First-principles data

Calculations on PdCrO4 (space group C2/c) with r²SCAN+U yield a cell volume per atom of 14.7 Å³/atom. Calculations on AcMg3Sb3 (space group #148) with r²SCAN+rVV10 yield a cell volume per atom of 32.2 Å³/atom. With r2SCAN, we obtain for BaCa2Ru2O7 (space group Cmc21) a cell volume per atom of 12.8 Å³/atom. Calculations on Hf7N6Pt2 (space group #166) with r2SCAN yield a cell volume per atom of 12.9 Å³/atom. With r2SCAN, we obtain for ErGe2Rh3 (space group #74) a cell volume per atom of 16.5 Å³/atom. With r2SCAN, we obtain for Co8LaNiSi4 (space group #140) a cell volume per atom of 12.4 Å³/atom. Calculations on AsCsMg (space group #129) with optB86b-vdW yield a cell volume per atom of 30.2 Å³/atom. Calculations on C16Ca4Mg3O48OsZn8 (space group #148) with HSEsol yield a cell volume per atom of 9.8 Å³/atom. Calculations on CuInTe2 (space group P212121) with r²SCAN+rVV10 yield a cell volume per atom of 29.6 Å³/atom. When CuInTe2 (I-42d) is measured, the volume is 29.33 Å³/atom (diffraction). Calculations on cubic Laves phase Ni2Yb with r2SCAN yield a cell volume per atom of 14.8 Å³/atom. Experimentally, it has a volume of 14.91 Å³/atom (diffraction). Calculations on InTe (space group R3m) with r²SCAN+rVV10 yield a cell volume per atom of 35.8 Å³/atom. In experiments on InTe (Fm-3m), the volume is 29.22 Å³/atom (diffraction). Calculations on InKSb (space group #164) with r²SCAN+rVV10 yield a cell volume per atom of 36.0 Å³/atom. Calculations on Co2KO4 (space group #59) with r²SCAN+U yield a cell volume per atom of 12.3 Å³/atom. With r2SCAN, we obtain for Sc17Mo3TcO36 (space group P1) a cell volume per atom of 11.3 Å³/atom. Calculations on Mg2MnN2 (space group #139) with r²SCAN+rVV10 yield a cell volume per atom of 11.7 Å³/atom. With r²SCAN+rVV10, we obtain for laurionite-type BaHIO a cell volume per atom of 24.6 Å³/atom. With r²SCAN+rVV10, we obtain for Ca2Cl6Ru (space group #12) a cell volume per atom of 24.4 Å³/atom. Calculations on LaO2TeTm (space group #107) with r2SCAN yield a cell volume per atom of 20.3 Å³/atom. With HSE06, we obtain for AlAs4Cs (space group #62) a cell volume per atom of 28.3 Å³/atom. Calculations on B6Ba3Ca3N12Na3Sc (space group #160) with r2SCAN yield a cell volume per atom of 14.9 Å³/atom. With r2SCAN, we obtain for AlNi6V3 (space group #11) a cell volume per atom of 11.4 Å³/atom. Calculations on Fe6GeSb3 (space group #176) with r2SCAN yield a cell volume per atom of 17.1 Å³/atom. With r2SCAN, we obtain for Co3Si (space group #194) a cell volume per atom of 10.6 Å³/atom. With HSE06, we obtain for In15IrO24 (space group R-3) a cell volume per atom of 12.9 Å³/atom. With r2SCAN, we obtain for B6Mn7Si2 (space group #59) a cell volume per atom of 8.9 Å³/atom. With r2SCAN, we obtain for B32Co3Mn5 (space group #10) a cell volume per atom of 7.2 Å³/atom. With r²SCAN+rVV10, we obtain for BrO2V (space group #11) a cell volume per atom of 17.6 Å³/atom. With r2SCAN, we obtain for B6HfTi2 (space group #166) a cell volume per atom of 9.0 Å³/atom. Calculations on FeO10TaTi3 (space group #43) with r²SCAN+U yield a cell volume per atom of 11.8 Å³/atom. Calculations on Ge2HfRu4 (space group #136) with r2SCAN yield a cell volume per atom of 15.3 Å³/atom. Calculations on Ba11Ga9C60 (space group Amm2) with r²SCAN+rVV10 yield a cell volume per atom of 15.2 Å³/atom. With r2SCAN, we obtain for Ge3O16Ti3Zn4 (space group #1) a cell volume per atom of 10.5 Å³/atom.